When CsSCN (Pnma) is calculated with optB88-vdW, the energy of formation is -0.6 eV per atom. Experiment gives CsSCN (Pnma) a formation enthalpy of -50 kcal/mol (298 K, thiocyanate).

When B6 Gd1 (Pm-3m) is calculated with vdW-DF2, the elastic constant C33 is 436 GPa, the elastic constant C44 is 57.9 GPa and the elastic constant C66 is 57.9 GPa. Measurements on it find a C44 of 42 GPa (single crystal, 200 K, ultrasonic).

We ran BLYP on ilmenite FeTiO3 (R-3) and found that its spin moment of Fe is 3.38 μB. In the lab, FeTiO3 (R-3) shows an ordered moment of 4 μB (for Fe, approximate, neutron diffraction).

We ran r2SCAN+D3 on skutterudite CoSb3 and found that its isotropic shear modulus is 68.2 GPa, its isotropic Young's modulus is 166 GPa, its isotropic Poisson's ratio is 0.214, its elastic constant C11 is 210 GPa, its elastic constant C12 is 39.9 GPa and its elastic constant C13 is 39.9 GPa. As measured, it has a shear modulus of 57 GPa (skutterudite, 298 K, 95% dense), a Young's modulus of 148 GPa (skutterudite, 298 K, 99% dense) and a Poisson's ratio of 0.2 (skutterudite, 298 K, 99% dense).

We ran CAM-B3LYP on Au1 Cl4 Rb1 (C2/c) (on the r2SCAN+rVV10 structure) and found that its calculated band gap is 6.2 eV. In experiments on Au1 Cl4 Rb1 (C2/c), the optical gap is 2.37 eV (layered ABX4 type, monoclinic, powder absorption spectroscopy).

When 1T-PtS2 (P-3m1) (on the r2SCAN+rVV10 structure) is calculated with HISS, the calculated least direct gap is 2.04 eV.

We ran PBE on gamma-Ge3N4 and found that its calculated least direct gap is 1.87 eV.

We ran SCAN on cubic BaSnO3 (Pm-3m) and found that its isotropic shear modulus is 103 GPa, its isotropic Young's modulus is 253 GPa, its isotropic Poisson's ratio is 0.230, its elastic constant C11 is 294 GPa, its elastic constant C12 is 86.9 GPa and its elastic constant C13 is 86.9 GPa. Experimentally, BaSnO3 (Pm-3m) has a shear modulus of 99.9 GPa (cubic, ceramic, 298 K, about 95% dense), a Young's modulus of 244 GPa (cubic, ceramic) and a Poisson's ratio of 0.22 (cubic, ceramic).

We ran r2SCAN-L on high-temperature GeS2 and found that its lattice constant a is 6.787 Å, its lattice constant b is 16.314 Å, its lattice constant c is 12.013 Å and its cell angle β is 91.26 degrees. When it is measured, a = 6.695, b = 16.037, c = 11.423 Å (monoclinic layered, single crystal, 300 K, single-crystal X-ray diffraction, on the paper's own axes).

When alpha-ThSi2-type LaSi2 is calculated with rVV10, the energy of formation is -0.6 eV per atom. In the lab, LaSi2 (I41/amd) shows a formation enthalpy of -183 kJ/mol (298 K).

We ran RPBE on A-La2O3 and found that its volume is 17 Å³ per atom. As measured, La2O3 (Ia-3) has a volume of 18.62 Å³/atom (diffraction).

We ran revPBE+D3 on Mn3 Sn1 (P63/mmc) (remark: in its own antiferromagnetic order) and found that its net moment is 0.0 μB per atom.